First-principles data

Compound, Space group, Case, expt., Method, Remark, Result
praseodymium hexaboride, "Pm-3m, cubic", -, a = 4.12 Å (D2_1 (CaB6 type)), MS2, -, cell length a 4.121 Å
T′-phase neodymium cuprate, -, -, -, PBE0, "of the electrons alone, at long wavelengths", RI 2.16; optical anisotropy Δn 0.262
chalcopyrite silver indium sulfide, -, -, volume = 24.16 Å³/atom (diffraction), r²SCAN+rVV10, -, volume 24.2 A^3/atom
wurtzite-stannite copper cadmium germanium sulfide, "Pmn2_1, orthorhombic", -, volume = 19.85 Å³/atom (diffraction), HSE06 hybrid DFT, -, volume 20.1 A^3/atom
hexagonal close-packed zinc, -, -, bulk modulus = 58 GPa, OFR2, -, incompressibility 79 GPa
CuRb2S4V, "Fddd, orthorhombic", -, -, r²SCAN+D3, -, formation energy -1.20 eV/atom
Al2Ca3O12Si3, "Ia-3d, cubic", -, "bulk modulus = 172 GPa (grossular, 298 K)", DFT (PBEsol), -, incompressibility 163 GPa
inyoite (CaB3O3(OH)5·4H2O), -, -, -, MS2, -, elastic modulus C33 49.0 GPa; elastic modulus C44 18.8 GPa; elastic modulus C66 14.3 GPa
fluorite europium(II) fluoride, -, -, "shear modulus = 30.79 GPa (fluorite, single crystal, 300 K, Hill average of single-crystal constants, ultrasonic pulse), Poisson's ratio = 0.294 (fluorite, single crystal, 300 K, Hill average of single-crystal constants, ultrasonic pulse), C11 = 121.6 GPa (fluorite, single crystal, 77 K, ultrasonic), C12 = 43.4 GPa (fluorite, single crystal, 300 K, ultrasonic)", DFT (PBEsol), -, effective isotropic shear modulus μ 31.4 GPa; E (polycrystalline average) 82.8 GPa; effective isotropic Poisson ratio 0.318; elastic modulus C11 121 GPa; elastic modulus C12 53.2 GPa; elastic modulus C13 53.2 GPa
inverse Heusler CoFe2Ga, -, -, CoFe2Ga (Fm-3m): volume = 11.99 Å³/atom (diffraction), HSE06+D3, -, volume 11.8 A^3/atom
orthorhombic samarium chromite, -, -, "a = 5.488, b = 7.626, c = 5.354 Å (powder, X-ray diffraction, on the paper's own axes)", PBE+U, -, cell length a 5.598 Å; b-axis length 7.714 Å; lattice parameter c 5.388 Å
cubic iron disulfide, -, at the r2SCAN geometry, -, HSE06 hybrid DFT, -, theoretical direct band gap 2.23 eV
cadmium arsenide, "I4_1/acd, tetragonal", -, "optical gap = 0.08 eV (5 K, infrared reflectivity)", vdW-DF3-opt2, -, theoretical VBM–CBM gap 0.00 eV
tetragonal perovskite lead titanate, -, -, "a = 3.905, c = 4.152 Å (tetragonal, 298 K)", DFT (PBEsol), -, cell length a 3.859 Å; lattice parameter c 4.269 Å
barium copper sulfur fluoride, "P4/nmm, tetragonal", -, -, HSE06 hybrid DFT, -, volume 19.2 A^3/atom
cubic Laves phase NdPt2, -, -, a = 7.694 Å (C15 Cu2Mg type), optB88-vdW, -, cell length a 7.806 Å